DFT results

| Crystal | Symmetry | Functional | Result |
|---|---|---|---|
| mackinawite (FeS) | P4/nmm | derived from a Pourbaix diagram (r2SCAN, with tabulated energies of ions and oxides) | max. ΔG_pbx per Fe atom (pH 0, −0.2 to 0.2 V) 0.81 eV |
| Co4 Ni1 Rh1 | P6̄, no. 174 | r2SCAN | density ρ 9.75 g cm⁻³; energy relative to competing phases 20 meV atom⁻¹; energy of cohesion 4.84 eV atom⁻¹; electronic density of states at the Fermi level N(E_F) 0.77 per eV per atom |